We ran r²SCAN+rVV10 on a freestanding sheet of TiVS4 (titanium vanadium sulfide) (constrained to the HfVS4 lattice) and found that its calculated band gap is 0.00 eV.

When Ge2BiSb3Te8 in Pm (biaxially strained by -2% in the (001) plane) is calculated with PBE0@PBE (remark: doubtful: the step to a band edge, which was taken from another method's bands, may not hold here), the calculated band gap is 0.92 eV.

When Nb2CSi in Pmmn (pressurized to 3 GPa) is calculated with TPSS, the calculated band gap is 0.00 eV.

We ran r²SCAN+D4 on MgZnCl4 in C2/m (-1.6% biaxial strain in the (100) plane) and found that its calculated band gap is 5.18 eV.

When GeZrO3 in Pm-3m is calculated with PBE0, the calculated band gap is 3.23 eV.

We ran PBE+U on a freestanding sheet of TaO2 (tantalum oxide) and found that its calculated band gap is 0.00 eV.

When HfSSe in P3m1 (uniaxial strain ∥ [11-20]: +2%, transverse dimensions constant) is calculated with GW (G0W0 from PBE), the calculated band gap is 1.39 eV.

When KAgBrI in R3m is calculated with LDA (VWN), the calculated band gap is 1.83 eV.

When intermetallic TiW in Cmmm (biaxially strained by +1.6% in the (010) plane, cell otherwise fixed) is calculated with PBE, the calculated band gap is 0.00 eV.

We ran PBE+D3 on In4TeSeS2 in P3m1 (biaxially strained by +1.5% in the (0001) plane) and found that its calculated band gap is 0.17 eV.

We ran HSEsol on CaCdGeSe3 in P-6 and found that its calculated band gap is 0.00 eV.

When ordered Si0.5Ge0.5O2 in Cmmm is calculated with HSE03, the calculated band gap is 4.41 eV.

We ran GW (G0W0 from PBE) on CdI2-type HfS2 (biaxially strained by +3% in the (0001) plane) and found that its calculated band gap is 2.03 eV. Experimentally, unstrained HfS2 (1T, CdI2-type, P-3m1) has a band gap of 1.99 eV (300 K, optical absorption).

When a freestanding sheet of FeBr2 (iron bromide) (both in-plane lattice constants changed by +4%) is calculated with HSE06 (remark: doubtful: the run may have ended in a false, metastable or unconverged electronic or spin state), the calculated band gap is 0.00 eV.

We ran HSE06@PBE on Ge3Si3N8 in Pm (-0.75% uniaxial strain along [010]) and found that its calculated band gap is 4.89 eV.

When ordered Ga0.5Al0.5N in P3m1 (constrained to the InAlN2 lattice) is calculated with WC, the calculated band gap is 1.61 eV.

When NaCuH2S2 in Pccm is calculated with HSE06, the calculated band gap is 2.98 eV.

We ran PBEsol on ordered Sn0.5Ge0.5O2 in Pnc2 (biaxially strained by +3% in the (001) plane) and found that its calculated band gap is 0.71 eV.

When Pb2HgSn2Te5 (lead mercury tin telluride) in P4mm is calculated with LDA, the calculated band gap is 0.00 eV.

When intermetallic MoNi2Cu in Fm-3m is calculated with LDA, the calculated band gap is 0.00 eV.

When TiSnS4 (titanium tin sulfide) in P3m1 (pressurized to 0.5 GPa) is calculated with HSE06, the calculated band gap is 1.10 eV.

We ran GW (G0W0 from PBE) on NbCoPb in F-43m (+3% biaxial strain in the (110) plane) and found that its calculated band gap is 0.77 eV.

We ran PBE0@PBE on WMo2S6 (tungsten molybdenum sulfide) in Cm (biaxially strained by +1.5% in the (001) plane) and found that its calculated band gap is 1.80 eV.

We ran GFN1-xTB (tight binding) on SnSi5C4Ge2 in P3m1 (biaxially strained by +0.5% in the (10-10) plane) and found that its calculated band gap is 0.00 eV.